Within GGA-PBE, rhombohedral KSe₂Ti (space group R3m) is found to have a V/N of 24.9 Å^3/atom.
Within Tersoff (force field), 14H-SiC (space group P3m1) (+1.6% biaxial strain in the (0001) plane) is found to have a V/N of 10.4 Å^3/atom. Experiment gives unstrained SiC (P3m1) a volume of 10.35 Å³/atom (diffraction).
Within rev-vdW-DF2, Sn3Ge5Se7Te (space group Pm) is found to have a V/N of 25.6 Å^3/atom.
tetragonal CaO₆SrZr₂ (space group P4/mmm) was studied in rigid-ion Morse (force field), where its V/N equals 14.2 Å^3/atom.
Within PET-MAD-S 1.6+D3(BJ) (machine-learned potential), tetragonal O₆PbSrTi₂ (space group I4mm) (+0.75% [100] uniaxial strain) is found to have a V/N of 12.1 Å^3/atom.
tetragonal Hg₆S₇Zn (space group I4̄m2) was studied in LDA, where its V/N equals 23.9 Å^3/atom.
Within MACE-MPA-0 (machine-learned potential), orthorhombic Ge₃N₈Zr₃ (space group Imm2) (+2% [001] uniaxial strain) is found to have a V/N of 12.5 Å^3/atom.
orthorhombic GaIn₃PSb₃ (space group Pmm2) (+2.4% [001] uniaxial strain) was studied in r2SCAN+rVV10, where its V/N equals 30.9 Å^3/atom.
Within r²SCAN, orthorhombic LaNO₂Zr (space group Pmma) is found to have a V/N of 14.4 Å^3/atom.
Within GGA-PBEsol, B1 CZr is found to have a V/N of 12.7 Å^3/atom. Measurements on CZr (Fm-3m) find a volume of 12.98 Å³/atom (298 K, diffraction).
Within PBE+D3, trigonal In₄SSe₃ (space group P3m1) is found to have a V/N of 29.6 Å^3/atom.
RuWCN (space group Pmm2) was studied in SevenNet-l3i5 (machine-learned potential), where its V/N equals 10.2 Å^3/atom.
monoclinic Fe₃Li₄O₈Ta (space group P2) was studied in PBE+U, where its V/N equals 9.9 Å^3/atom.
hexagonal O₂Ti (space group P6₂22) was studied in GGA-PBEsol, where its V/N equals 19.7 Å^3/atom. As measured, O2Ti (P42/mnm) has a volume of 10.40 Å³/atom (diffraction).
Within GGA-PBE, rhombohedral HgSeTeZn (space group R3m) is found to have a V/N of 30.0 Å^3/atom.
Within PBE+D3(BJ), BaSi2 (space group P6/mmm) is found to have a V/N of 24.1 Å^3/atom. When it is measured, the volume is 26.87 Å³/atom (diffraction).
rutile HfO₂ (space group P4₂/mnm) was studied in rSCAN, where its V/N equals 12.4 Å^3/atom. As measured, HfO2 (P21/c) has a volume of 11.53 Å³/atom (diffraction).
Within r²SCAN, rhombohedral AlGaIn₂P₄ (space group R3m) (at 1 GPa) is found to have a V/N of 22.7 Å^3/atom.
CoFeNi2 (space group P4mm) (+2% uniaxial strain along [001]) was studied in GGA-PBE, where its V/N equals 11.2 Å^3/atom.
TaNbO4 (space group Pmmm) (-1.2% uniaxial strain along [010]) was studied in SevenNet-0 (machine-learned potential), where its V/N equals 12.1 Å^3/atom.
Ni9Al3C (space group P4/mmm) (at 9 GPa) was studied in GGA-PBE, where its V/N equals 10.7 Å^3/atom.
rhombohedral SSe₅Sn₃ (space group R3) ((0001) in-plane biaxial strain of -0.75%) was studied in PBE+D3(BJ), where its V/N equals 24.9 Å^3/atom.
Within GGA-PBE, hexagonal Br₃LiNb (space group P6₃/mmc) is found to have a V/N of 34.0 Å^3/atom.
monoclinic CdO₇PbSi₂ (space group C2) was studied in SevenNet-0 (machine-learned potential), where its V/N equals 13.1 Å^3/atom.
Within SevenNet-l3i5 (machine-learned potential), orthorhombic In₄O₄SeTe (space group Cmmm) is found to have a V/N of 16.7 Å^3/atom.
Within MACE-MPA-0 (machine-learned potential), orthorhombic MoN₈Nb₇ (space group Pmmm) is found to have a V/N of 11.0 Å^3/atom.
Within revPBE+D3(BJ), orthorhombic AlB₃N₃P (space group Pmm2) is found to have a V/N of 12.6 Å^3/atom.
Within PET-OMat-S (machine-learned potential), RhCo (space group Cmmm) is found to have a V/N of 13.1 Å^3/atom.
orthorhombic Al₄AsP₃ (space group Amm2) (+1.2% [010] uniaxial strain) was studied in GGA-PBEsol, where its V/N equals 21.1 Å^3/atom.
Within GGA-PBE, monoclinic HfN₄Nb₂Ti (space group P2/m) ((001) in-plane biaxial strain of -0.75%) is found to have a V/N of 10.7 Å^3/atom.
orthorhombic Cl₃Cu₂P₃Ta₂ (space group Amm2) was studied in GGA-PBEsol, where its V/N equals 17.3 Å^3/atom.
Within PET-OMat-S+D3(BJ) (machine-learned potential), rhombohedral Ga₂SeTe (space group R3m) is found to have a V/N of 27.2 Å^3/atom.